| Formula | Symmetry | System | Functional | Remark | Result | experiment |
|---|---|---|---|---|---|---|
| O3 Pb1 Zr1 | Amm2 | - | PBE | - | enthalpy of formation -2.48 eV per atom | - |
| Ge3 Si2 Sn1 | I4̄m2 | +3% (001) biaxial strain | PBE | - | average in-plane stress (tensile positive) 3.086 GPa | - |
| 24R-SiC | - | +3.6% (0001) biaxial strain | LDA | - | out-of-plane strain normal to (0001) -0.704 % | - |
| Ge1 Sn1 | R3̄m | - | PBE | - | density of states within about 0.2 eV of the Fermi energy 0.058 states/eV per atom | - |
| Hf1 Os1 Si1 | P6̄2m | +2.4% [112̄0] uniaxial strain | r2SCAN+SOC | - | calculated energy gap 0.00 eV | - |
| Th2MnN3 | C2/m | - | r²SCAN | - | density of states within about 0.4 eV of the Fermi energy 0.357 states/eV per atom | - |
| Li2CuW2O8 | P-1 | +3% uniaxial strain along [100] | r²SCAN | - | max. atomic spin moment m_s 0.663 μB | unstrained Li2CuW2O8 (P-1): ordered moment = 0.65 μB (for Cu, 1.5 K, neutron powder diffraction) |
| defect chalcopyrite CdGa₂Se₄ | - | +0.75% (110) biaxial strain | r²SCAN | - | calculated direct band gap 1.876 eV | unstrained CdGa2Se4 (I-4): smallest direct gap = 2.43 eV (direct, optical absorption) |
| Ca1 Hf1 Ni10 | P6/mmm | - | PET-OMat-S (machine-learned potential) | - | enthalpy of formation -0.19 eV per atom | - |
| CdSnI4 | - | sheet | SCAN | - | valence band maximum below the vacuum level 6.07 eV | - |
| Fe1 K1 Se2 | C2/c | +2% (001) biaxial strain | r²SCAN | - | distance from selenium to the furthest atom in its first coordination sphere 2.369 Å; out-of-plane strain normal to (001) -0.677 % | - |
| zinc-blende GaBi | - | -1% (110) biaxial strain | RPBE | without LO-TO splitting | highest phonon wavenumber at q = 0 (without LO–TO splitting) 170 cm^-1 | - |